First-principles data

2H-Si0.5Ge0.5, uniaxial strain ε = +1.2% along [11-20] | PBE0 (remark: doubtful: the step to a band edge, which was taken from another method's bands, may not hold here) | calculated band gap: 1.47 eV [experiment: Si0.5Ge0.5 (alloy, amorphous): optical gap 1.43 eV (film, hydrogenated a-Si,Ge:H, about 50 at.% Ge, magnetron sputtered, Tauc plot)]
orthorhombic ordered Ge0.375Si0.625 (Amm2, no. 38), (001)-plane biaxial strain: +4.5%, cell clamped out of plane | GFN1-xTB (tight binding) | lowest q = 0 optical phonon frequency ν_opt (minus sign if imaginary): 73.11 cm^-1
orthorhombic BaSrHf2O6 (Imm2, no. 44) | r2SCAN | electron effective mass: 0.60 m_0
tetragonal Sr2HfMnO6 (P4/mmm, no. 123), uniaxially strained by -3% along [001], zero transverse strain | PBE (remark: not the ground state) | calculated band gap: 0.00 eV
tetragonal Nb2WCN2 (I4mm, no. 107) | LDA (VWN) | average DOS within approximately ±0.2 eV of the Fermi level: 0.432 states/eV per atom
hexagonal BaMoS3 (P63/mmc, no. 194) | PET-OMat-S (machine-learned potential) | G_VRH: 16.83 GPa | Young's modulus (Voigt–Reuss–Hill average): 45.29 GPa | second-order elastic constant C11: 73.30 GPa | second-order elastic constant C12: 34.79 GPa | second-order elastic constant C13: 26.34 GPa | second-order elastic constant C33: 126.1 GPa
tetragonal HfNbN2 (P4/mmm, no. 123) | PBEsol (remark: without LO-TO splitting) | highest-frequency Γ mode without LO–TO splitting: 521 cm^-1
tetragonal Mn2NiAg (P4/mmm, no. 123) | LDA | mean atomic volume: 13.0 Å³ per atom
hexagonal Ag3Sb (P-6m2, no. 187) | PBEsol | mean atomic volume: 19.2 Å³ per atom [experiment: Ag3Sb (Pmm2): volume 18.93 Å³/atom (diffraction)]
W (Im-3m), -2% biaxial strain in the (001) plane | PBEsol | average DOS within approximately ±0.2 eV of the Fermi level: 0.463 states/eV per atom | mean Fermi speed: 8.313 10⁵ m/s | average in-plane normal stress (+ tensile, − compressive): -12.02 GPa
CrB (Cmcm), +2% uniaxial strain along [010], other dimensions held | PET-OMat-S (machine-learned potential) (remark: without LO-TO splitting) | highest-frequency Γ mode without LO–TO splitting: 815 cm^-1
cubic RbAgF3 (Pm-3m, no. 221), input structure in space group I4/mcm | PBE | average DOS within approximately ±0.4 eV of the Fermi level: 0.302 states/eV per atom | G_VRH: 20.04 GPa | Young's modulus (Voigt–Reuss–Hill average): 53.73 GPa | second-order elastic constant C11: 94.17 GPa | second-order elastic constant C12: 37.22 GPa | second-order elastic constant C44: 15.79 GPa
orthorhombic ordered Si0.5Ge0.125Sn0.375 (Cmm2, no. 35) | revTPSS | calculated band gap: 0.00 eV
trigonal CoPt3Cu2 (P3m1, no. 156), (11-20)-plane biaxial strain: -4.5%, cell clamped out of plane | PBEsol | nearest-neighbor distance averaged over all atoms: 2.461 Å | distance from cobalt to the closest atom in its first coordination shell: 2.367 Å | distance from cobalt to the furthest atom in its first coordination sphere: 2.681 Å
orthorhombic WMo2 (Fmmm, no. 69), uniaxial strain ε = +1% along [001] | PBEsol | average DOS within approximately ±0.2 eV of the Fermi level: 0.541 states/eV per atom | mean Fermi speed: 7.776 10⁵ m/s | strain energy: 1.383 meV/atom | uniaxial normal stress (compression negative): 3.221 GPa
orthorhombic CrZrO3 (Pnma, no. 62) | HSEsol (remark: not the ground state) | calculated band gap: 2.02 eV